Computed values

Cd3(CO3)2 (space group R-3c, No. 167) by DFT-HSE06 => computed minimum direct band gap 4.04 eV, bandgap calculated with spin–orbit coupling (SOC) 4.04 eV
Ca5Ga12(OH)8S12Cl2 (space group P-3m1, No. 164) by HSE06+D3 => computed minimum direct band gap 1.57 eV, bandgap calculated with spin–orbit coupling (SOC) 1.19 eV, density 3.37 g cm⁻³, energy relative to competing phases 54 meV/atom
ScAlTe3 (space group Cmc2_1, No. 36) by HSE06+D3 => computed minimum direct band gap 1.24 eV, bandgap calculated with spin–orbit coupling (SOC) 0.95 eV, density 5.14 g cm⁻³, energy relative to competing phases 6 meV/atom
cinnabar HgTe by HSE06+D3 => computed minimum direct band gap 1.10 eV, bandgap calculated with spin–orbit coupling (SOC) 0.78 eV, density 9.32 g cm⁻³, energy relative to competing phases 12 meV/atom [measured: HgTe (cubic, F-43m): density 8120 kg/m³; HgTe (phase not stated): band gap 0.0 eV (zero-gap material); HgTe (zincblende, F-43m): band gap 0.0 eV (298 K, zero-gap, direct)]
Ge2TeS (space group P2_1/c, No. 14) by DFT-HSE06 => computed minimum direct band gap 1.13 eV, bandgap calculated with spin–orbit coupling (SOC) 1.09 eV
Hf5Ir2Cu3AlSn4 (space group C2, No. 5) by DFT-HSE06 => computed minimum direct band gap 0.70 eV, bandgap calculated with spin–orbit coupling (SOC) 0.44 eV
Zn2PCl (space group Pna2_1, No. 33) by DFT-HSE06 => computed minimum direct band gap 3.02 eV, density 3.58 g cm⁻³, energy relative to competing phases 23 meV/atom
SnGeSe2 (space group Pm, No. 6) by DFT-HSE06 => computed minimum direct band gap 1.32 eV
In2VO4(AsO4) (space group Pmc2_1, No. 26) by DFT-HSE06 => computed minimum direct band gap 4.43 eV
BaLaH2OCl (space group P4/nmm, No. 129) by DFT-HSE06 => computed minimum direct band gap 4.36 eV, bandgap calculated with spin–orbit coupling (SOC) 4.18 eV
In(CN2)F (space group Cmmm) by DFT-HSE06 => computed minimum direct band gap 2.47 eV, bandgap calculated with spin–orbit coupling (SOC) 2.23 eV
CdZn2F6 (space group Pnma) by DFT-HSE06 => computed minimum direct band gap 5.56 eV, bandgap calculated with spin–orbit coupling (SOC) 5.54 eV
Cs2NaAs (space group P6_3/mmc, No. 194) by DFT-HSE06 => computed minimum direct band gap 0.99 eV, bandgap calculated with spin–orbit coupling (SOC) 0.91 eV
La3Cu3Sb4 (space group I-43d, No. 220) by DFT-HSE06 => computed minimum direct band gap 0.55 eV, bandgap calculated with spin–orbit coupling (SOC) 0.39 eV
SrLu2O4 (space group Pnma, No. 62) by DFT-HSE06 => computed minimum direct band gap 5.30 eV, bandgap calculated with spin–orbit coupling (SOC) 5.28 eV
CsBaCaH3S (space group I4mm) by DFT-HSE06 => computed minimum direct band gap 4.09 eV, bandgap calculated with spin–orbit coupling (SOC) 3.65 eV
tetragonal SrTiO3 (space group I4/mcm, No. 140) by DFT-r2SCAN => computed minimum direct band gap 2.31 eV [measured: band gap 3.26 eV (perovskite, single crystal, 3 K, optical absorption)]
BaZn3(NH2)3F5 (space group P1, No. 1) by DFT-HSE06 => computed minimum direct band gap 4.85 eV, density 3.15 g cm⁻³
Ca2Ag3AuZr2O8 (space group P2) by DFT-HSE06 => computed minimum direct band gap 3.65 eV, bandgap calculated with spin–orbit coupling (SOC) 3.47 eV
RbTaTeO6 (space group P4_122, No. 91) by DFT-HSE06 => computed minimum direct band gap 3.94 eV, density 6.00 g cm⁻³, energy relative to competing phases -93 meV/atom
Na2BaHgTe2 (space group P-3m1, No. 164) by DFT-HSE06 => computed minimum direct band gap 1.65 eV
Mo2SeS3 (space group P3m1, No. 156) by DFT-HSE06 => computed minimum direct band gap 1.62 eV, bandgap calculated with spin–orbit coupling (SOC) 1.15 eV [measured: Mo2SeS3 (alloy, P63/mmc): optical gap 1.79 eV (1 layer, photoluminescence)]
Na2Mo3Se4 (space group P-1) by r2SCANh => computed minimum direct band gap 1.91 eV, bandgap calculated with spin–orbit coupling (SOC) 1.80 eV, density 5.76 g cm⁻³, energy relative to competing phases -10 meV/atom
NaTl3Ag2Mg2Hg2S10 (space group C222, No. 21) by DFT-r2SCAN => computed minimum direct band gap 0.60 eV